Computed values

Au-Cu compound AuCu [I4₁/amd] | LDA (remark: doubtful: it includes the strain energy of another functional's geometry) | formation enthalpy: -0.02 eV/atom; vs experiment: AuCu (P4/mmm): formation enthalpy -18 kJ/mol
Ta-Mo-Pt compound Ta₃Mo₃Pt₂ [R32] | r2SCAN | formation enthalpy: -0.34 eV/atom
monoclinic Ba₂BiTaO₆ | r2SCAN | V/N: 15.8 Å^3/atom
La2PtSi3 [Imm2] | PBEsol | density of states N(E) averaged over approximately EF ± 0.2 eV: 0.453 states/eV per atom | isotropic shear modulus μ (Hill approximation): 56.05 GPa | Young's modulus (Voigt–Reuss–Hill average): 142.8 GPa | Voigt-Reuss-Hill Poisson ratio ν_VRH: 0.274 | longitudinal acoustic velocity (polycrystalline average): 4.970 km/s | speed of sound (shear waves, polycrystal): 2.773 km/s
lanthanum yttrium oxide LaYO₄ [Cm], in the LuYO₄ lattice | r2SCAN | calculated direct band gap: 4.417 eV
nickel gallium selenide NiGa₂Se₄ [I4̄2m] | PBEsol (remark: doubtful) | c-axis length: 11.07 Å
zirconium tin oxide Zr₃SnO [Pm3̄m] | PET-OMat-S (machine-learned potential) | lowest ω_opt(Γ) (< 0 if imaginary): 107.9 cm^-1
cesium cadmium mercury bromide Cs₄CdHgBr₂ [Amm2] | PBEsol | formation enthalpy: -0.98 eV/atom
WC-type zirconium monotelluride, uniaxial [112̄0] strain of +0.75% | LAK | V/N: 25.2 Å^3/atom; vs experiment: unstrained ZrTe (P-6m2): volume 23.68 Å³/atom (diffraction)
Rb₆Au₄BrCl [I4/mmm] | PBEsol | formation enthalpy: -0.69 eV/atom
hafnium zirconium tin sulfide HfZrSnS₆ [R3], at 0.5 GPa | r2SCAN+D3(BJ) | volumetric strain: -1.684 %
Na3AlP2 [Ibam] | r2SCAN | average high-frequency dielectric constant: 5.687 | polarization-averaged long-wavelength refractive index: 2.385
Cd₂Mg₃ZnS₂Se₄ [P1] | r2SCAN | average electron effective mass: 0.19 mₑ
Pb4CdHgS4Se2 [P1] | HSE06 | V/N: 27.5 Å^3/atom
cobalt nickel telluride CoNi₃Te₈ [R3̄] | vdW-DF-cx (remark: doubtful: it includes the strain energy of another functional's geometry) | excess enthalpy over a mechanical mixture of Pa3̄ NiTe₂ and Pa3̄ CoTe₂: -1.691 meV per atom
Sr₅Te₃SSe [Cm] | SevenNet-0 (machine-learned potential) | formation enthalpy: -1.88 eV/atom